ZrO2 (P42/nmc), +0.8% uniaxial strain along [100] | HSE06@PBE | theoretical minimum direct energy gap 6.154 eV [experimental value: ZrO2 (tetragonal, P42/nmc): smallest direct gap = 5.87 eV (film, nanostructure, 5 nm layers in Al2O3 nanolaminate, Al2O3 absorption subtracted, optical transmission and reflection)]
Cd8SSe4Te3 (P3m1) | PW91 (remark: doubtful: the gap is so narrow that the bands may be crossed or inverted) | theoretical minimum direct energy gap 0.028 eV
Ge2Si (P-3m1) | PBE | theoretical minimum direct energy gap 0.242 eV
ordered Sn$_{0.125}$Si$_{0.875}$C (#156), +2.4% biaxial strain in (0001), no Poisson relaxation | PBE | theoretical minimum direct energy gap 2.607 eV
HP3-silicon disulfide | PBEsol0 | theoretical minimum direct energy gap 4.558 eV
HfZrO4 (P-4m2), at 3 GPa | LDA | theoretical minimum direct energy gap 4.282 eV
SrCaPt$_{3}$O$_{8}$ (#160), ε_[11-20] = -2.4%, uniaxial | HSE06@PBE | theoretical minimum direct energy gap 2.690 eV
potassium arsenide (K$_{3}$As) (#194) | PBEsol (remark: doubtful: the gap is so narrow that the bands may be crossed or inverted) | theoretical minimum direct energy gap 0.219 eV
ferroelectric LiNbO3 (R3c) | HSE06@PBE | theoretical minimum direct energy gap 5.494 eV [experimental value: smallest direct gap = 4.12 eV (optical absorption)]
indium monoselenide (InSe) (#58), relaxed from the Pnnm structure | WC | theoretical minimum direct energy gap 1.005 eV [experimental value: InSe (rhombohedral, R3m): smallest direct gap = 1.35 eV]
WHf$_{2}$SiO$_{8}$ (#6), P = 3 GPa | LAK | theoretical minimum direct energy gap 0.466 eV
In$_{5}$AlN$_{6}$ (#8), ε_[100] = +0.75%, uniaxial | PBE0@PBE (remark: doubtful: the smearing may have much effect on the result) | theoretical minimum direct energy gap 1.652 eV
potassium aluminum molybdate (KAlMo$_{2}$O$_{8}$) (#164) | HSE06@PBE | theoretical minimum direct energy gap 5.670 eV
AlGa$_{5}$Se$_{6}$, 2D sheet, biaxial strain ε$_{∥}$ = -1.5% | r2SCAN | theoretical minimum direct energy gap 2.839 eV
Sc2ZnSnO6 (P-6m2), on the lattice of Sc2CdSnO6 | PBEsol0 | theoretical minimum direct energy gap 2.014 eV
ScGaP2 (P3m1) | HSE06 | theoretical minimum direct energy gap 2.268 eV
zinc-blende boron antimonide | PBE | theoretical minimum direct energy gap 2.429 eV
beta-Si3N4 (P63/m), +2.25% uniaxial strain along [0001], other dimensions held | HSE06@PBE | theoretical minimum direct energy gap 5.626 eV [experimental value: unstrained Si3N4 (cubic spinel, Fd-3m): band gap = 4.8 eV (powder, soft X-ray absorption and emission spectroscopy)]
Ge$_{2}$SnMgO$_{4}$ (#99) | HSE06@PBE | theoretical minimum direct energy gap 2.615 eV
ordered Sn$_{0.25}$Si$_{0.75}$ (#115), +1.5% biaxial strain parallel to (001) | PBE0 | theoretical minimum direct energy gap 1.819 eV
Li3As (P63/mmc) | PBEsol | theoretical minimum direct energy gap 1.804 eV
ordered In$_{0.5}$Al$_{0.5}$P (#115), +1% biaxial strain in (001), no Poisson relaxation | GW (G0W0@PBE) | theoretical minimum direct energy gap 2.142 eV [experimental value: In0.5Al0.5P (alloy, F-43m): smallest direct gap = 2.69 eV (film, 5 K)]
ordered ZnSn$_{0.5}$Ge$_{0.5}$O$_{3}$ (#146), ε_[0001] = +3%, uniaxial | HSE06@PBE | theoretical minimum direct energy gap 3.017 eV
SnZnS2 (P-6m2) | WC | theoretical minimum direct energy gap 1.264 eV